Calculated properties

GGA-PBEsol predicts that Ga2AlInAs3Sb [No. 25] has a volume of 25 Å³/atom.
MACE-MPA-0 (machine-learned potential) predicts that K2TaNbO6 [No. 25] has a volume of 13 Å³/atom.
GGA-PBEsol predicts that HfSiSe4 [No. 115] has a volume of 22 Å³/atom.
WC gives SnSi4C3Ge2 [No. 160] (6 GPa) a volume of 15 Å³/atom.
r²SCAN gives TiWC [P3m1] a volume of 13 Å³/atom.
MACE-MPA-0 (machine-learned potential) gives PbFe2ZrO6 [No. 123] (6 GPa) a volume of 11 Å³/atom.
DFT-LDA predicts that InGaP2 [No. 156] (6 GPa) has a volume of 21 Å³/atom.
GGA-PBE gives Ba2NbSnO6 [P4/mmm] (-1.5% biaxial strain in the (001) plane) a volume of 15 Å³/atom.
GFN1-xTB (tight binding) predicts that rutile TiO2 [No. 136] ((001) in-plane biaxial strain of +0.5%) has a volume of 9 Å³/atom. In experiments on unstrained TiO2 (P42/mnm), the volume is 10.39 Å³/atom (300 K, diffraction).
SevenNet-l3i5+D3(BJ) (machine-learned potential) predicts that ZrSnSSe3 [No. 156] ((0001) in-plane biaxial strain of +1.2%) has a volume of 25 Å³/atom.
SevenNet-l3i5 (machine-learned potential) predicts that Ba2InSbO6 [No. 123] has a volume of 15 Å³/atom.
GGA-PBE predicts that CaCN2 [No. 166] (-2.4% uniaxial deformation along [11-20]) has a volume of 15 Å³/atom. Experimentally, unstrained CaCN2 (R-3m) has a volume of 14.54 Å³/atom (diffraction).
PBE+U gives Cd2CoGe2O7 [P-421m] a volume of 14 Å³/atom.
GGA-PBE predicts that defect chalcopyrite CdAl2Te4 [No. 82] has a volume of 34 Å³/atom.
GGA-PBEsol predicts that GeSiO4 [No. 65] ((001) in-plane biaxial strain of +2.4%) has a volume of 9 Å³/atom.
DFT-LDA gives ZnIn2P2I2 [No. 160] a volume of 29 Å³/atom.
AM05 predicts that HgZn3O4 [No. 156] has a volume of 13 Å³/atom.
GGA-PBEsol gives In2AsP [No. 115] ((001) in-plane biaxial strain of -1.2%) a volume of 26 Å³/atom.
RPBE predicts that MgZn3S4 [Pm] (-2.4% uniaxial strain along [010]) has a volume of 22 Å³/atom.
MACE-MPA-0 (machine-learned potential) gives Ta2VNbO10 [Amm2] (at 10 GPa) a volume of 15 Å³/atom.
PET-MAD-S 1.6 (machine-learned potential) predicts that Rb2ZrF6 [No. 164] has a volume of 17 Å³/atom. In the lab, it shows a volume of 17.60 Å³/atom (diffraction).
CHGNet 0.3.0 (machine-learned potential) predicts that LaNi4Cu [No. 187] (+0.5% uniaxial deformation along [0001]) has a volume of 14 Å³/atom.
PET-OMAD-S (machine-learned potential) predicts that Sr2TiSnO6 [No. 123] (2 GPa) has a volume of 12 Å³/atom.
MACE-MPA-0 (machine-learned potential) predicts that Li4Mg2PbSn [No. 166] (-3% uniaxial deformation along [0001]) has a volume of 19 Å³/atom.
rev-vdW-DF2 gives Ge2Ga2Se5 [P-3m1] a volume of 22 Å³/atom.
GGA-PBEsol gives HfSnO2S2 [No. 65] (16 GPa) a volume of 15 Å³/atom.
SevenNet-l3i5 (machine-learned potential) predicts that SiGe [I-4m2] has a volume of 17 Å³/atom.
rev-vdW-DF2 predicts that Pb4SiC3 [No. 156] (4 GPa) has a volume of 20 Å³/atom.
GGA-PBE predicts that gamma′-Fe4C [No. 221] (ferromagnetically ordered) has a volume of 11 Å³/atom.
GFN1-xTB (tight binding) predicts that hexagonal-diamond Ge [P63/mmc] has a volume of 24 Å³/atom. Measurements on Ge (Fd-3m) find a volume of 22.63 Å³/atom (298 K, diffraction).
GGA-PBEsol predicts that Rh5PtB6 [No. 155] ((0001) in-plane biaxial strain of +0.5%) has a volume of 10 Å³/atom.
DFT-LDA predicts that AlInO3 [No. 194] has a volume of 11 Å³/atom.